DFT results

Task: estimate the DFT-PBEsol result for nickel monosilicide (space group C2/c).
Answer: cell volume per atom 11.2 Å^3/atom
As measured, NiSi (Pnma) has a volume of 12.15 Å³/atom (diffraction).

Task: estimate the DFT-r2SCAN result for TaMoCo8Al2 (space group P3m1) (remark: doubtful).
Answer: lowest ω_opt(Γ) (< 0 if imaginary) 66.66 cm^-1